Computed values

| formula | space group | case | experiment | method | remark | EA [eV] |
|---|---|---|---|---|---|---|
| K3OBr | P4/mbm, tetragonal | (100)-oriented surface, film 10.9 angstroms in thickness | - | hybrid DFT (HSE06) | - | 0.74 |
| ZrSe2 | P-6m2, hexagonal | 2D slab, 1-layer | ZrSe2 (P-3m1): electron affinity = 5.02 eV ((001) face, photoemission threshold minus known band gap) | rev-vdW-DF2 | - | 5.71 |
| ordered CuIn0.5Al0.5Te2 | I-4, tetragonal | (100)-oriented surface, film 12.2 angstroms in thickness | - | HISS+SOC | - | 3.49 |
| InMnI3 | C2/m, monoclinic | (001)-oriented surface, film 10.6 angstroms in thickness | - | BEEF-vdW | not the ground state | 4.32 |
| Ag4SiSe4 | Cm, monoclinic | (010)-oriented surface, film 17.6 angstroms in thickness | - | vdW-DF-cx | - | 5.34 |
| SrZn2F6 | C2/m, monoclinic | (010)-oriented surface, film 6.0 angstroms in thickness | - | DFT (LDA) | - | 2.48 |
| CuGePS | R3m | (11-20) surface, 7.5 Å film | - | DFT-PBEsol | - | 4.79 |
| CaMgP2Se6 | R3 | sheet, 1 layer | - | HSE06+D3 | - | 3.70 |
| AcHO2 | P21/m, monoclinic | (100)-oriented surface, film 8.7 angstroms in thickness | - | hybrid DFT (HSE06) | - | 1.11 |
| MoSTe | Imm2 | sheet, 2 layers | - | DFT (r2SCAN) | - | 4.03 |
| InGa2Te3 | C2/m | sheet, 1 layer | - | vdW-DF-cx | - | 3.48 |
| Cu2O3 | Fdd2, orthorhombic | (010)-oriented surface, film 5.9 angstroms in thickness | - | HLE16 | - | 8.39 |
| ordered GaP0.5As0.5 | - | (110) slab, ≈10-Å-thick layer | - | hybrid DFT (HSE06) | - | 4.00 |
| ordered In0.5Ga0.5P | Cm, monoclinic | (010)-oriented surface, film 8.0 angstroms in thickness | - | r2SCAN+SOC | - | 3.95 |
| HgZn2S3 | P3m1 | (11-20) surface, 7.8 Å film | - | DFT-PBEsol | - | 4.28 |
| NaIBr3 | P-1, triclinic | (001)-oriented surface, film 16.1 angstroms in thickness | - | DFT (r2SCAN) | - | 4.86 |
| SrSeO3 | P21/m, monoclinic | (100)-oriented surface, film 8.4 angstroms in thickness | - | DFT-PBEsol | - | 1.49 |
| PbSn4S5 | I4, tetragonal | (100)-oriented surface, film 13.7 angstroms in thickness | - | AM05 | - | 3.40 |
| Na4SnSe4 | P-421c | (001) surface, 7.3 Å film | - | DFT-PBEsol | - | 3.93 |
| YInV2O8 | I-4m2, tetragonal | (100)-oriented surface, film 10.5 angstroms in thickness | - | r2SCAN+D3(BJ)-ATM | - | 4.65 |
| NaCdAs | Pnma | (010) surface, 8.9 Å film | - | DFT (r2SCAN) | - | 3.53 |
| Ca2ZrSnS6 | P21/c, monoclinic | (010)-oriented surface, film 7.0 angstroms in thickness | - | DFT-PBEsol | - | 4.63 |
| InAl2NP2 | Imm2, orthorhombic | (100)-oriented surface, film 3.8 angstroms in thickness | - | DFT (LDA) | - | 3.68 |
| alpha-MgCl2 | R-3m, rhombohedral | 2D slab, 1-layer | - | rSCAN | - | 1.71 |